Computed values

Crystal; Space group; lab value; Theory; Volume per atom [A^3/atom]
cubic disilver oxide; -; volume = 17.98 Å³/atom (diffraction); DFT (PBEsol); 17.3
orthorhombic Sc2PdCdZn2; Amm2; -; PET-OMAD-S (machine-learned potential); 17.4
triclinic ordered W0.5Mo0.5Al3; P-1; -; DFT (PBE); 15.3
orthorhombic GaAl2Sb2As; Imm2; -; PET-MAD-S 1.6 (machine-learned potential); 27.1